{"formula": "HCl", "sg": "Pm-3m", "case": "at 1.5 GPa", "xc": "r²SCAN+rVV10", "volume [A^3/atom]": 12.2, "lab value": "HCl (Cmc21) at ambient pressure: volume 19.77 Å³/atom (diffraction)"}
{"formula": "ordered Mg0.375Hg0.625S", "sg": "R3m", "xc": "HSE06", "length of lattice vector a [angstrom]": 4.130, "lattice parameter c [angstrom]": 80.40, "theoretical density [g cm⁻³]": 5.590, "average nearest-neighbor distance ⟨d_NN⟩ [angstrom]": 2.502, "shortest Hg–neighbor distance in the first coordination shell [angstrom]": 2.549, "d_max from Hg to its first coordination shell [angstrom]": 2.565}
{"formula": "Co3Mo3Nb", "sg": "P-6m2", "case": "uniaxial [11-20] strain of -1.5%", "xc": "HSE06", "N(E) within ~0.2 eV of E_F [states/eV per atom]": 0.609}
{"formula": "PuCo2", "sg": "Fd-3m", "xc": "r2SCAN", "remark": "doubtful: the cell is unstable against strain in DFT", "bulk modulus K [GPa]": 135}